GeSe, sheet | r2SCAN meta-GGA | ionisation energy: 4.7 eV
beta-GaS [P63/mmc], sheet, 4 layers | PBE+D3(BJ) | ionisation energy: 5.7 eV [lab value: GaS (P63/mmc): ionisation energy = 6.5 eV (ultraviolet photoemission in ultrahigh vacuum)]
ScCl3 [R-3], sheet, 2 layers | DFT-LDA | ionisation energy: 8.2 eV
Mo2SeS3 [Cm], sheet, 1 layer | PBE+D3(BJ) | ionisation energy: 5.7 eV